DFT results

## CaBe2Ge2 in Cmme, Ni substituting for Be (4-fold site), 1 in 12
PBE results
lattice parameter a: 5.696 angstrom
unit-cell edge length b: 5.698 angstrom
unit-cell edge length c: 9.964 angstrom
average bond length at the dopant site (4 nearest neighbors): 2.414 angstrom
change in cell volume per atom: 0.108 %

## Zr3CN2 in P-3m1, #164
LDA results
density of states within about 0.2 eV of the Fermi energy: 0.297 states/eV per atom

## MoSeTe in P-3m1, #164, P_Se defect, substitution level 1/8
LDA results
remark: doubtful: it includes the strain energy of another functional's geometry
substitutional energy: 1.0 eV

## NiSe in R3m, (11-20) surface, 9.8 Å film
PBEsol results
density of states within about 0.2 eV of the Fermi energy: 0.523 states/eV per atom

## Sn3S2Se4 in Cm, #8
PBE+D3(BJ) results
lattice parameter a: 13.56 angstrom
unit-cell edge length b: 3.779 angstrom
unit-cell edge length c: 8.843 angstrom
crystallographic density Dx: 5.549 g/cm3
mean distance to the closest neighbouring atom: 2.652 angstrom
lattice angle β of the conventional cell: 103.5 degrees

## ordered Al0.25Ga0.75N in P3m1, #156
PBE results
remark: doubtful: it includes the strain energy of another functional's geometry
alloy formation enthalpy from the P63mc parent compounds AlN and GaN: 6.702 meV/atom

## Mg2Ag in I4/mmm, #139, In_Mg defect, substitution level 1/18
PBEsol results
remark: doubtful
density of states within about 0.4 eV of the Fermi energy: 0.257 states/eV per atom

## bcc Fe, (111) surface plane, 7.4 Å slab
PBEsol results
WF: 4.0 eV
measured: work function 4.81 eV ((111) face)

## ordered Ta0.75Nb0.25C in Pm-3m, #221
PBE results
density of states within about 0.4 eV of the Fermi energy: 0.331 states/eV per atom

## D022 TiAl3, neutral H_i defect, 36-site supercell, μ_Al at the Al-rich limit
PBEsol results
defect formation enthalpy ΔHf: 0.0 eV

## wurtzite CdSe in P63mc, #186, (10-10) surface plane, 15.2 Å slab
PBE results
mean distance to the closest neighbouring atom: 2.636 angstrom
film thickness measured between the outermost atomic centers: 13.10 angstrom
shortest interatomic distance: 2.551 angstrom

## BaFe2S4 in I4/m, #87, (100) surface plane, 10.9 Å slab
LDA results
remark: doubtful
mean distance to the closest neighbouring atom: 2.227 angstrom
film thickness measured between the outermost atomic centers: 10.25 angstrom
shortest interatomic distance: 2.071 angstrom